rhombohedral BaO3Ti [R3m] by HSE -> atomic volume 12.9 Å³ per atom [experiment: volume 12.83 Å³/atom (diffraction)]
Ba2U2O7 [Imma], (110) surface by r²SCAN (remark: may be polar) -> surface energy γ 0.91 J m-2